B2 KH; AFQMC; V/N: 18.7 Å³/atom [experimental value: KH (Fm-3m): volume = 23.15 Å³/atom (diffraction)]